When H2CdO2 [P-3m1] (-1.5% uniaxial strain along [0001]) is calculated with LDA, the average volume per atom is 8.9 Å³/atom. As measured, unstrained H2CdO2 (Cm) has a volume of 9.85 Å³/atom (diffraction).
We ran PBEsol on Fe9PtPdNi [Amm2] (-1.5% biaxial strain in the (100) plane) (remark: doubtful) and found that its energy relative to the unstrained structure is 2.133 meV per atom.
When ordered Hg$_{0.5}$Cd$_{0.5}$S$_{0.5}$Se$_{0.5}$ [Pmm2] is calculated with PBEsol, the average volume per atom is 26.7 Å³/atom.
We ran r2SCAN+rVV10 on Cu2In3 [C2/m] and found that its calculated E$_g$ is 0.00 eV.
We ran r2SCAN on Si7Ge3Sn4 [Imm2] (+1.5% uniaxial strain along [010], other dimensions held) and found that its DOS near E$_F$ (about ±0.4 eV) is 0.068 states/eV per atom, its energy relative to the unstrained structure is 2.296 meV per atom and its longitudinal stress in uniaxial tension (+) or compression (−) is 2.013 GPa.
When Sb$_2$WO$_6$ [Aea2] (+1.5% (010) biaxial strain) is calculated with MACE-MPA-0 (machine-learned potential) (remark: doubtful: it relaxed to a cell whose proportions differ from the given one's by over 8%), the energy relative to the unstrained structure is 2.335 meV per atom and the average of the two in-plane principal stresses (tension taken as positive) is 1.578 GPa.
We ran vdW-DF-cx on MoN [P6$_3$/mmc] (+1.6% (0001) biaxial strain) and found that its DOS near E$_F$ (about ±0.2 eV) is 0.410 states/eV per atom.
When ZnS [P3m1] (-3.6% (0001) biaxial strain) is calculated with r2SCAN (remark: doubtful), the energy relative to the unstrained structure is 27.37 meV per atom.
When VTiS$_4$ [P$\bar{3}$m1] is calculated with PBE+D3(BJ), the net spin moment is 0.11 μ_B/atom.
We ran SCAN on Ga$_4$I$_7$ [R$\bar{3}$m] and found that its electron band mass is 0.41 m_0.
We ran LDA on SiSSe [P3m1] and found that its electron band mass is 0.31 m_0.
When Sn$_3$N$_4$ [I$\bar{4}$3d] is calculated with rev-vdW-DF2, the isotropic Poisson ratio (VRH) is 0.287 and the estimated Vickers hardness (empirical correlation) is 7.091 GPa. Experimentally, Sn3N4 (γ, spinel, Fd-3m) has a Vickers hardness of 11 GPa.
We ran MACE-MPA-0 (machine-learned potential) on Ni$_9$PtFe$_2$ [P4/mmm] (+3% (100) biaxial strain) and found that its energy relative to the unstrained structure is 14.92 meV per atom and its average of the two in-plane principal stresses (tension taken as positive) is 6.400 GPa.
When Ni$_6$PtMn [P4/mmm] (uniaxial [110] strain of +2%) is calculated with MACE-MPA-0 (machine-learned potential), the average volume per atom is 11.9 Å³/atom.
We ran rSCAN on Ti$_2$Si$_3$C$_5$ [R3m] (+1.2% (0001) biaxial strain) (remark: doubtful) and found that its hole effective mass (harmonic mean over directions) is 2.154 m_0.
We ran GW (G0W0 from PBE) on Ga3AlP4 [Amm2] (+1.5% biaxial strain in the (001) plane) and found that its calculated lowest direct bandgap is 1.955 eV.